At the r2SCAN level, cubic Ni3AlH (nickel aluminum hydride) in Pm-3m shows a bulk modulus of 206 GPa.
According to the Bethe-Salpeter equation (on r2SCAN's bands), zavaritskite (bismuth oxide fluoride) has a lowest singlet exciton binding energy from the Bethe–Salpeter equation of 0.292 eV, an energy offset ΔE of the lowest optically bright exciton from the lowest singlet state of 246 meV and an exciton singlet–triplet splitting of 53.9 meV.
According to r2SCAN, hexagonal Zr3Ni3Zn3H2 (zirconium nickel zinc hydride) in P-62m has a calculated energy gap of 0.0 eV.
In the lab, Ba2LaRuO6 (P-1) shows an ordered moment of 1.96 μB (powder, for Ru, neutron diffraction). According to r2SCAN, monoclinic Ba2LaRuO6 (barium lanthanum ruthenium oxide) in P2_1 has a largest local moment of 1.61 Bohr magnetons, a magnetization of 0.00 T and a min(E_non-FM) − EFM of -7.1 meV per magnetic atom.